formula	space group	case	functional	result	experiment
ZrSeTe	P1, triclinic	-	r2SCAN+D3(BJ)	lattice constant a 7.554 Å; lattice constant b 7.657 Å; lattice constant c 7.761 Å; density 5.794 g/cm³; mean distance to the nearest neighbour 2.751 Å; shortest distance from Zr to another atom 2.666 Å	-
anatase TiO2	I41/amd, tetragonal	-	HSE06	lattice constant a 3.763 Å; lattice constant c 9.601 Å; density 3.903 g/cm³; mean distance to the nearest neighbour 1.928 Å; shortest distance from O to its first shell of neighbours 1.928 Å; longest distance from O to its first shell of neighbours 1.979 Å	a = 3.79, c = 9.51 Å (anatase), density 3.8 g/cm³ (anatase, powder, 298 K)
Cd4As3P5	P1, triclinic	-	HSE06	lattice constant a 5.351 Å; lattice constant b 5.540 Å; lattice constant c 10.11 Å; density 4.596 g/cm³; mean distance to the nearest neighbour 2.359 Å	-
KLiNb2O6	R3	-	GGA-PBEsol	lattice constant a 5.299 Å; lattice constant c 18.44 Å; density 3.642 g/cm³; mean distance to the nearest neighbour 1.980 Å	-
InAl3Ga4As6Sb2	Cm, monoclinic	+1.2% uniaxial strain parallel to [100]	HSE06	lattice constant a 14.49 Å; lattice constant b 8.240 Å; lattice constant c 8.273 Å; density 4.814 g/cm³; mean distance to the nearest neighbour 2.510 Å; shortest distance from Sb to its first shell of neighbours 2.590 Å	-
TaLaO4	I41/a, tetragonal	P = 10 GPa	r²SCAN	lattice constant a 5.310 Å; lattice constant c 11.15 Å; density 8.106 g/cm³; mean distance to the nearest neighbour 1.965 Å; shortest distance from La to its first shell of neighbours 2.439 Å; longest distance from La to its first shell of neighbours 2.443 Å	-
ZrSr2O2Se2	I4/mmm, tetragonal	-	HSE06	lattice constant a 4.230 Å; lattice constant c 16.05 Å; density 5.280 g/cm³; mean distance to the nearest neighbour 2.521 Å	-
CsHgTlCl6	P312	-	HSE06	lattice constant a 6.911 Å; lattice constant c 7.765 Å; density 3.881 g/cm³; mean distance to the nearest neighbour 2.715 Å	-
FeCo9Pt2	P3m1	+3% biaxial strain in the (11-20) plane	GGA-PBEsol	lattice constant a 2.609 Å; lattice constant c 25.04 Å; density 11.27 g/cm³; mean distance to the nearest neighbour 2.470 Å; shortest distance from Fe to its first shell of neighbours 2.514 Å; longest distance from Fe to its first shell of neighbours 2.721 Å	-
Al4LaCa	F-43m, cubic	-	r²SCAN	lattice constant a 8.061 Å; density 3.638 g/cm³; mean distance to the nearest neighbour 3.010 Å	-
Al2PdFe2B2	Cmmm, orthorhombic	(001)-plane biaxial strain: -1.6%	GGA-PBEsol	lattice constant a 2.830 Å; lattice constant b 17.61 Å; lattice constant c 2.856 Å; density 6.851 g/cm³; mean distance to the nearest neighbour 2.110 Å; shortest distance from Pd to its first shell of neighbours 2.604 Å	-
inverse Heusler CoFe2Si	F-43m, cubic	-	r²SCAN	lattice constant a 5.566 Å; density 7.656 g/cm³; mean distance to the nearest neighbour 2.410 Å	a = 5.64 Å (polycrystal, 295 K, powder X-ray diffraction)
C26H12S8	P-1	-	rVV10	lattice constant a 5.995 Å; lattice constant b 13.43 Å; lattice constant c 15.22 Å; density 1.671 g/cm³; mean distance to the nearest neighbour 1.293 Å	a = 6.033, b = 13.627, c = 15.26 Å (single crystal, 113 K, single-crystal X-ray diffraction, on the paper's own axes)
Cr2TaZrC4	R-3m, rhombohedral	-	GGA-PBEsol	lattice constant a 3.100 Å; lattice constant c 29.09 Å; density 8.729 g/cm³; mean distance to the nearest neighbour 2.127 Å	-
Sn3O4	P21/c	-	r2SCAN+rVV10	lattice constant a 8.125 Å; lattice constant b 4.846 Å; lattice constant c 5.762 Å; density 6.172 g/cm³; mean distance to the nearest neighbour 2.070 Å; β of the conventional cell 94.83 °	-
TiS	P63/mmc, hexagonal	-	r²SCAN	lattice constant a 3.268 Å; lattice constant c 6.415 Å; density 4.475 g/cm³; mean distance to the nearest neighbour 2.476 Å	a = 3.299, c = 6.38 Å (NiAs type, 298 K), density 4.46 g/cm³
Sn4CuAu2Ni	C2/m, monoclinic	-	r²SCAN	lattice constant a 12.86 Å; lattice constant b 4.162 Å; lattice constant c 7.257 Å; density 10.26 g/cm³; mean distance to the nearest neighbour 2.623 Å; β of the conventional cell 124.3 °	-
Al3Pt2SrBa	Cm, monoclinic	-	r²SCAN	lattice constant a 11.88 Å; lattice constant b 4.203 Å; lattice constant c 7.706 Å; density 7.110 g/cm³; mean distance to the nearest neighbour 2.752 Å; β of the conventional cell 122.3 °	-
MoWO6	-	atomically thin sheet	r²SCAN	lattice constant a 3.708 Å; lattice constant b 3.821 Å; mean distance to the nearest neighbour 1.776 Å; height between the outermost atoms 6.347 Å	-
C6H8N8O8	C2/m, monoclinic	P = 3 GPa	r2SCAN+D3(BJ)	lattice constant a 11.48 Å; lattice constant b 9.686 Å; lattice constant c 4.908 Å; density 2.109 g/cm³; mean distance to the nearest neighbour 1.196 Å	C6H8N8O8 (C2/m): a = 12.194, b = 9.883, c = 5.213 Å (294 K, X-ray diffraction, on the paper's own axes)
Ni5PdPtCo	P4/mmm, tetragonal	-0.5% uniaxial strain parallel to [110]	GGA-PBEsol	lattice constant a 3.658 Å; lattice constant c 6.931 Å; density 11.71 g/cm³; mean distance to the nearest neighbour 2.467 Å; shortest distance from Ni to its first shell of neighbours 2.429 Å; longest distance from Ni to its first shell of neighbours 2.614 Å	-
ZnSiP2	Pna21, orthorhombic	+0.75% uniaxial strain parallel to [100]	HSE06	lattice constant a 6.515 Å; lattice constant b 7.579 Å; lattice constant c 6.202 Å; density 3.371 g/cm³; mean distance to the nearest neighbour 2.275 Å; shortest distance from Si to its first shell of neighbours 2.235 Å	unstrained ZnSiP2 (I-42d): density 3.35 g/cm³ (298 K, pycnometry)
Ag2CuAlSe4	I-4	+1.2% uniaxial strain along [001]	r²SCAN	lattice constant a 5.799 Å; lattice constant c 11.31 Å; density 5.432 g/cm³; mean distance to the nearest neighbour 2.439 Å; shortest distance from Ag to its first shell of neighbours 2.598 Å; longest distance from Ag to its first shell of neighbours 2.603 Å	-
tetradymite-type Sb2SeTe2	-	(11-20)-plane biaxial strain: -3%	r2SCAN+D3(BJ)	lattice constant a 4.120 Å; lattice constant c 29.40 Å; density 6.512 g/cm³; mean distance to the nearest neighbour 2.943 Å; shortest distance from Te to its first shell of neighbours 2.942 Å; longest distance from Te to its first shell of neighbours 2.975 Å	unstrained Sb2SeTe2 (tetradymite type, R-3m): a = 4.188, c = 29.937 Å
Fe2P2O7	P21/c, monoclinic	-	GGA-PBEsol	lattice constant a 7.087 Å; lattice constant b 8.222 Å; lattice constant c 9.265 Å; density 3.878 g/cm³; mean distance to the nearest neighbour 1.623 Å; β of the conventional cell 115.0 °	-
NbCuO3	P21/c, monoclinic	-	r²SCAN	lattice constant a 5.641 Å; lattice constant b 5.126 Å; lattice constant c 7.689 Å; density 6.134 g/cm³; mean distance to the nearest neighbour 1.920 Å; β of the conventional cell 95.33 °	-
Ga2IrO6	Pnnm, orthorhombic	-1% uniaxial strain parallel to [100]	r²SCAN	lattice constant a 4.456 Å; lattice constant b 5.171 Å; lattice constant c 8.382 Å; density 7.354 g/cm³; mean distance to the nearest neighbour 1.933 Å; shortest distance from Ir to its first shell of neighbours 1.925 Å	-
CsPdO6Br	P312	-	HSE06	lattice constant a 4.981 Å; lattice constant c 6.837 Å; density 4.693 g/cm³; mean distance to the nearest neighbour 1.945 Å; shortest distance from Pd to its first shell of neighbours 1.978 Å; longest distance from Pd to its first shell of neighbours 1.978 Å	-
ZnRu3Si2	P4/mmm, tetragonal	P = 3 GPa	r²SCAN	lattice constant a 2.907 Å; lattice constant c 8.935 Å; density 9.345 g/cm³; mean distance to the nearest neighbour 2.490 Å; shortest distance from Zn to its first shell of neighbours 2.634 Å; longest distance from Zn to its first shell of neighbours 2.961 Å	-
Ga2Al2S5Se	C2, monoclinic	(001)-plane biaxial strain: +0.75%	HSE06	lattice constant a 10.77 Å; lattice constant b 6.159 Å; lattice constant c 6.663 Å; density 3.925 g/cm³; mean distance to the nearest neighbour 2.397 Å; shortest distance from Se to its first shell of neighbours 2.522 Å	-
K2SnAs2	Ibam	+0.8% uniaxial strain along [010]	HSE06	lattice constant a 7.272 Å; lattice constant b 13.58 Å; lattice constant c 6.949 Å; density 3.355 g/cm³; mean distance to the nearest neighbour 2.938 Å; shortest distance from K to its first shell of neighbours 3.401 Å	-
AgPtLa2Mg4	Amm2, orthorhombic	-	r²SCAN	lattice constant a 8.315 Å; lattice constant b 4.448 Å; lattice constant c 10.54 Å; density 5.777 g/cm³; mean distance to the nearest neighbour 2.859 Å	-